Computed values

Compound & Space group & System & experiment & Functional & Remark & Result \\
\hline
Au$_{2}$BiAsO$_{8}$ & C2 & +3% uniaxial strain along [100] & - & PBE & - & first-shell As bond distance (max.) 1.866 Å; average transverse strain -1.640 % \\
PtNiGe & Pm & +2% uniaxial strain along [001], other dimensions held & - & PBEsol & - & mean nearest-neighbour (NN) spacing 2.395 Å; shortest bond length from Pt to its first coordination sphere 2.430 Å; first-shell Pt bond distance (max.) 3.070 Å \\
Cd2SSe & P-4m2 & -1.2% biaxial strain in the (001) plane & - & PBE+rVV10L & - & average electron effective mass 0.08 m_0 \\
TiO$_{2}$ & P3$_{2}$21 & - & TiO2 (P42/mnm): volume = 10.41 Å³/atom (diffraction) & PBEsol & - & mean atomic volume 19.8 Å^3/atom \\
BaSrTi$_{2}$O$_{6}$ & Imm2 & -0.75% biaxial strain in the (001) plane & - & MACE-MPA-0 (machine-learned potential) & - & energy difference ΔE with respect to the unstrained lattice 1.536 meV atom⁻¹; average in-plane stress (σ$_{xx}$ + σ$_{yy}$)/2 (tensile > 0) -2.577 GPa \\
Sn5Cu3O8 & P4mm & - & - & LDA+U & - & mean density of states in a window of roughly ±0.4 eV centred on E$_{F}$ 0.253 states/eV per atom \\
Mo$_{2}$V$_{2}$Se$_{3}$Te$_{5}$ & - & two-dimensional structure & - & PBE & doubtful & vacuum work function 4.65 eV \\
Sr$_{2}$NiMoO$_{6}$ & I4/m & +1% uniaxial strain along [100] & unstrained Sr2NiMoO6 (I4/m): volume = 12.16 Å³/atom (diffraction) & PBEsol & - & mean atomic volume 12.0 Å^3/atom \\
SnGe$_{2}$O$_{6}$ & C2 & - & - & rigid-ion Morse (force field) & without LO-TO splitting & highest Γ-point phonon frequency 1009 cm-1 \\
KHgSb & P6$_{3}$/mmc & - & - & PET-MAD-S 1.6+D3(BJ) (machine-learned potential) & - & modulus of rigidity (Hill average) 17.86 GPa; Young's modulus (Voigt–Reuss–Hill average) 43.62 GPa; elastic stiffness c11 80.87 GPa; elastic stiffness c12 26.95 GPa; elastic stiffness c13 10.82 GPa; elastic stiffness c33 23.71 GPa \\
Mo & - & at 6 GPa & Mo (Im-3m): product of resistivity and mean free path = 6.2 10⁻¹⁶ Ω m² (film, 295 K, by Fuchs' model, Fuchs-Sondheimer fit of resistivity against thickness); Mo (Im-3m) at ambient pressure: plasma energy = 7.46 eV (Drude fit by eye to infrared optical constants) & PBE & - & mean density of states in a window of roughly ±0.2 eV centred on E$_{F}$ 0.627 states/eV per atom; mean Fermi velocity ⟨v$_{F}$⟩ 7.978 10⁵ m/s; direction-averaged Drude plasma frequency 8.774 eV; (ρλ)_avg over directions 5.898 10⁻¹⁶ Ω m² \\
Nb2TeSe & P3m1 & - & - & HSE06 & - & calculated electronic band gap 0.00 eV \\
Mo$_{7}$Ag & C2/m & - & - & PBEsol & - & mean atomic volume 15.5 Å^3/atom \\
BeCd4Se2Te3 & Cm & -2% uniaxial strain along [001] & - & PBEsol & - & calculated electronic band gap 0.70 eV \\
AgCu$_{3}$Ni$_{2}$Sn$_{2}$ & Pm & - & - & r2SCAN & - & E$_{f}$ 0.04 eV per atom \\
TbAg2Ga & Fm-3m & - & - & PET-OMat-S (machine-learned potential) & - & modulus of rigidity (Hill average) 12.42 GPa; Young's modulus (Voigt–Reuss–Hill average) 35.31 GPa; elastic stiffness c11 81.02 GPa; elastic stiffness c12 72.30 GPa; elastic stiffness c44 24.18 GPa; isotropic Poisson ratio (VRH) 0.422 \\
Ti$_{3}$HfCN$_{3}$ & R3m & - & - & PBE & - & mean atomic volume 10.3 Å^3/atom \\
Sc2CdSe4 & Fd-3m & - & - & PBEsol & - & hole effective mass (harmonic mean over directions) 0.253 m_0 \\
LaYAl2O6 & P4/mmm & - & - & PBE & - & mean atomic volume 10.7 Å^3/atom \\
FePtPd$_{6}$ & P4/mmm & - & - & LAK & - & calculated electronic band gap 0.00 eV \\
H2O & Cmc21 & - & - & SevenNet-l3i5+D3(BJ) (machine-learned potential) & - & energy difference ΔE with respect to the I41/amd phase -30.39 meV atom⁻¹ \\
SrNiCr$_{3}$O$_{8}$ & R$\bar{3}$m & - & - & PBE+U & - & mean atomic volume 13.9 Å^3/atom \\
cubic perovskite CsCdF3 & Pm-3m & - & bulk modulus = 63.31 GPa (perovskite (cubic), 298 K, adiabatic, ultrasonic pulse) & PET-OMat-S (machine-learned potential) & - & bulk modulus B 53 GPa \\
hexagonal GaP & - & - & GaP (zincblende, F-43m): hole mass = 0.5 m_e (300 K) & PBE & - & hole effective mass (harmonic mean over directions) 0.232 m_0 \\
CuAu-ordered Ga$_{0.5}$Al$_{0.5}$N & - & - & - & revPBE+D3(BJ) & - & calculated smallest direct gap 2.935 eV \\
NaAu & Fd$\bar{3}$m & on the lattice of NaIn & - & PBE & - & minimum optical phonon frequency ω$_{min}$ at the Γ point (imaginary modes negative) -28.10 cm-1 \\
Hf$_{2}$TaNbN$_{4}$ & P3m1 & P3m1 order with 10% unlike pairs & - & PET-MAD-S 1.6 (machine-learned potential) & - & mean atomic volume 11.0 Å^3/atom \\
ordered In$_{0.25}$Ga$_{0.75}$Te & P3m1 & +1% uniaxial strain along [1-100] & - & PBE+D3(BJ) & - & mean atomic volume 31.1 Å^3/atom \\
Pd3Co3GeSi2 & P-6 & spins ferromagnetic & - & PBE & - & length of lattice vector a 6.120 Å; unit-cell parameter c 3.625 Å; volumetric mass density 8.825 g cm⁻³; mean nearest-neighbour (NN) spacing 2.386 Å \\
rhombohedral BiFeO3 & R3c & at 7.5 GPa & BiFeO3 (R3c) at ambient pressure: density = 8.4 g/cm³; BiFeO3 (R3c) at ambient pressure: a = 5.58, c = 13.857 Å (powder X-ray diffraction) & PBE & - & length of lattice vector a 5.543 Å; unit-cell parameter c 13.48 Å; volumetric mass density 8.692 g cm⁻³; mean nearest-neighbour (NN) spacing 2.017 Å; shortest bond length from O to its first coordination sphere 1.938 Å; first-shell O bond distance (max.) 2.413 Å \\
cubic antiperovskite Na$_{3}$OCl & - & - & - & PBEsol+D3(BJ) & - & static relative permittivity 12.6 \\
Ga$_{2}$AlAs$_{3}$ & Cm & Cm order with 50% unlike pairs & - & PBE+D3(BJ) & - & average electron effective mass 0.05 m_0 \\